DFT results

BC2As (Pmm2) by r²SCAN => theoretical Eg 0.00 eV
WMo3S4Se4 (Cm), +1.5% uniaxial strain along [001] by PBE+D3(BJ) => theoretical direct band gap 1.309 eV
SnO (Pmn21) by PBE+D3(BJ) => crystallographic density Dx 6.032 g/cm^3, mean nearest-neighbor separation 2.153 Å; vs experiment: SnO (tP4, P4/nmm): density 6.45 g/cm³
Fe7CoPtNi5 (P4mm) by GGA-PBEsol => density of states within about 0.4 eV of the Fermi energy 0.924 states/eV per atom, spin polarization around the Fermi energy -34.77 %, largest local spin magnetic moment μ_spin 2.619 Bohr magnetons
tetragonal MnCuZnAl (P4mm), under 12 GPa by r²SCAN => theoretical Eg 0.00 eV
rhombohedral Zr2Ni8AgGa (R3m), -2% equibiaxial strain in (0001) by GGA-PBE => (0001) out-of-plane strain 1.697 %
P2O3 (diphosphorus trioxide), ultrathin sheet by r²SCAN => theoretical Eg 4.44 eV
Ga3AlP4 (Amm2), +0.75% biaxial strain in the (001) plane by PBE0@PBE => theoretical direct band gap 2.815 eV
SrZrO3 (P4mm) by SevenNet-l3i5 (machine-learned potential) => volume 14.9 Å³ per atom; vs experiment: SrZrO3 (Pnma): volume 13.79 Å³/atom (diffraction)
MnFe3 (C2/m), at 2 GPa by DFT-LDA => theoretical Eg 0.00 eV
hexagonal HfMoN2 (P-6m2) by SCAN (remark: doubtful: it includes the strain energy of another functional's geometry) => ΔHf -0.98 eV per atom
VNi3Te8, ultrathin sheet, both in-plane lattice constants changed by +1.5% by GGA-PBEsol => mean nearest-neighbor separation 2.553 Å, out-of-plane distance between the outermost atoms 3.271 Å, shortest Ni–neighbor distance in the first coordination shell 2.520 Å, first-shell Ni bond distance (max.) 2.581 Å
hcp cobalt metal (P63/mmc) by GGA-PBE (remark: without LO-TO splitting) => highest phonon wavenumber at q = 0 (without LO–TO splitting) 232 cm⁻¹
trigonal InSc2N3 (P3m1), with the lattice vectors of InGa2N3 by GGA-PBEsol => conduction-band effective mass 0.33 m_e
trigonal Hg3S2Se (P-3m1), with the lattice vectors of Pb3S2Se by GGA-PBEsol => theoretical Eg 0.00 eV
monoclinic Pb6S3SeTe2 (C2/m) by PET-MAD-S 1.6 (machine-learned potential) => bulk modulus K 48 GPa
YNiSi3 (Cmmm) by GGA-PBE => ΔHf -0.69 eV per atom
ZnS (P63/mmc) by GGA-PBEsol => ΔE (vs. P63mc phase) 293.9 meV/atom
trigonal Mo3ReS5Se3 (P3m1) by r2SCAN+D3(BJ) => unit-cell edge length a 3.212 Å, unit-cell parameter c 25.08 Å, crystallographic density Dx 6.456 g/cm^3, mean nearest-neighbor separation 2.439 Å, shortest Re–neighbor distance in the first coordination shell 2.366 Å, first-shell Re bond distance (max.) 2.547 Å
ScY2AlO6 (Cm) by MACE-MPA-0 (machine-learned potential) => shear modulus (VRH average) 40.27 GPa, Hill Young's modulus EH 104.4 GPa, Poisson's ratio (Voigt–Reuss–Hill average) 0.296, longitudinal wave speed cL in a polycrystal 5.863 km s⁻¹, vt (polycrystal) 3.154 km s⁻¹, elastic Debye temperature θD 433.1 K
tetragonal TiTaGe2 (P4/mmm) by GGA-PBE => crystallographic density Dx 9.460 g/cm^3, mean nearest-neighbor separation 2.797 Å, unit-cell edge length a 2.952 Å, unit-cell parameter c 7.536 Å, average distance from the Ge site to its 12 nearest neighbors 2.859 Å
CuAu-type In0.5Ga0.5P by GGA-PBEsol => lowest zone-centre optic mode frequency (negative when imaginary) 79.12 cm⁻¹
monoclinic Co3Pd (C2/m), spin polarization neglected by RPBE (remark: doubtful: it includes the strain energy of another functional's geometry) => energy difference ΔE relative to the calculation started from ferromagnetic (FM) order 379.4 meV per Co atom
CuF2, sheet, +2.4% biaxial strain in its plane by PBEsol+U => net magnetization 0.33 Bohr magnetons per atom
monoclinic SiO2 (silicon dioxide) (C2/c) by HSE => theoretical Eg 7.61 eV; vs experiment: SiO2 (phase not stated): band gap 9.0 eV (300 K)
monoclinic Zr6Al2CO (C2/m) by SevenNet-0 (machine-learned potential) (remark: without LO-TO splitting) => highest phonon wavenumber at q = 0 (without LO–TO splitting) 552 cm⁻¹
orthorhombic SnPbSi2O8 (Imm2), under 5 GPa by GGA-PBEsol => theoretical Eg 1.42 eV
zinc-blende GaAs (F-43m), +2% uniaxial strain along [111] by GFN1-xTB (tight binding) => elastic strain energy 2.677 meV/atom, applied uniaxial stress (σ > 0 for tension) 1.787 GPa
monoclinic ordered Sn0.25Si0.75O2 (C2/m), Cm-type ordering by SevenNet-0+D3(BJ) (machine-learned potential) => ΔHf -2.42 eV per atom
w-boron nitride, +1.2% equibiaxial strain in (0001) by GW (G0W0 from PBE) => theoretical direct band gap 9.989 eV; vs experiment: BN (hexagonal layered, P63/mmc): smallest direct gap 6.36 eV (film, 300 K, photocurrent excitation spectroscopy)
monoclinic ordered Ga1.5Al0.5Se3 (Cm) by PBE+D3(BJ) => conduction-band effective mass 0.19 m_e
orthorhombic WTi2VO8 (C222), under uniaxial strain of +2.4% in the [010] direction by SCAN => density of states within about 0.4 eV of the Fermi energy 0.367 states/eV per atom, spin polarization around the Fermi energy 65.58 %, largest local spin magnetic moment μ_spin 1.967 Bohr magnetons